LaMg5Zn2 in Immm by r2SCAN → ΔE$_f$ -0.18 eV atom⁻¹
monoclinic SrP$_3$ in C2/m by HSE06 → cell volume per atom 22.2 Å³/atom
Pd2Te in Pnma by r2SCAN → cell volume per atom 19.1 Å³/atom
MnGaGe in P4/nmm by r2SCAN → rigidity modulus 43 GPa, Young's modulus (Y) 108 GPa
trigonal Sn$_2$Sb$_2$Se$_4$S in P$\bar{3}$m1 by the study of doping limits (r2SCAN+rVV10, against HSE06's band edges) → E$_{CBM}$ − E$_{pin}$ for n-type doping 0.312 eV, p-type doping limit above the VBM -0.05 eV
ordered chalcopyrite zinc tin phosphide(110) slab by r2SCAN+rVV10 (remark: about 0.4 eV less on a face of like energy) → ionization energy (IE) calculated with a semilocal XC functional 5.36 eV, depth of the conduction band minimum below the vacuum level in semilocal DFT 4.08 eV; vs experiment: ZnSnP2 (I-42d): ionisation energy 5.2 eV; ZnSnP2 (chalcopyrite, I-42d): electron affinity 4.25 eV
monoclinic BaPt$_2$In$_3$ in C2/m by r2SCAN → calculated density 10.04 g/cc, decomposition energy ΔE$_d$ (compound minus competing phases) 47 meV/atom, cohesive energy E$_c$ 4.15 eV atom⁻¹, N(E$_F$) 0.39 per eV per atom
cubic Mg$_6$NiO$_8$ in Fm$\bar{3}$m, Ni-site In (InNi) by the study of a defect (r2SCAN, against HSE06's band edges, with one trapped carrier's self-interaction removed) → defect formation energy at mid-gap under the most favorable growth conditions 2.77 eV, defect formation energy E$_f$ (most stable site, E$_F$ at mid-gap, growth conditions favoring the defect) 2.77 eV
orthorhombic TaMo(111) slab in Cmmm by r2SCAN+rVV10 → surface energy σ 3.17 J/m2
orthorhombic Sc$_5$Ga$_2$Te$_2$ in Cmce by r2SCAN → calculated density 5.14 g/cc, cohesive energy E$_c$ 4.36 eV atom⁻¹, N(E$_F$) 0.422 per eV per atom
FeSn3 in Cmce by r2SCAN → rigidity modulus 34 GPa, Young's modulus (Y) 86 GPa
orthorhombic SrCuScTe$_3$(010) slab in Cmcm, atoms: as cut by r2SCAN+rVV10 → ionization energy (IE) calculated with a semilocal XC functional 2.49 eV, depth of the conduction band minimum below the vacuum level in semilocal DFT 2.02 eV